Calculated properties

ScPO4 in I-4 by PBE0 → computed band gap 7.46 eV [expt.: ScPO4 (I41/amd): optical gap 7.5 eV (powder, exciton peak in VUV luminescence excitation spectrum)]
SnGeSe2 in P21/m by HSE06@PBE (remark: doubtful: the k-points may have missed a band edge, or a crossing of bands) → computed band gap 1.01 eV
InZrCN in P4/mmm by DFT (PBE) → computed band gap 0.00 eV
Ruddlesden-Popper Ba2SnO4, (001) facet, 13.2 Å film by HSE06@PBE → computed band gap 4.06 eV
MgZnTe2 in Pmn21, (100) facet, 8.9 Å film by PW91 → computed band gap 2.44 eV
rhombohedral Bi2Se3 in R-3m, 2D sheet, 3 layers by LDA (VWN) → computed band gap 0.31 eV [expt.: Bi2Se3 (tetradymite-type, 6 quintuple layers, R-3m): optical gap 0.5 eV (few layers, film, 6 layers, optical absorption)]
Fe2PdPt5 in Fmmm by DFT-LDA → computed band gap 0.00 eV
GaBP2 in P3m1, (11-20) facet, 7.0 Å film by DFT (PBEsol) → computed band gap 0.89 eV
Zn2SeS in P-4m2 by DFT (r2SCAN) → computed band gap 2.23 eV
FeTaSe4 in Cm, 2D sheet, 1 layer by optB88-vdW → computed band gap 0.00 eV
HfTiSi4 in Amm2 by AM05 → computed band gap 0.00 eV
BiSbS3 in Cm by PBE+D3(BJ) → computed band gap 0.67 eV
K in Im-3m by revPBE → computed band gap 0.00 eV [expt.: band gap 0 eV (a metal, no gap)]
Rb2SiF6 in Fm-3m, (110) facet, 9.2 Å film by HSE06@PBE → computed band gap 8.64 eV
1T-FeCl2 in P-3m1, 2D sheet, 2 layers by PW91 → computed band gap 0.00 eV
SnS2 in I-42d, (110) facet, 13.0 Å film by HSE06@PBE → computed band gap 2.51 eV [expt.: bulk SnS2 (berndtite, P-3m1): band gap 2.1 eV]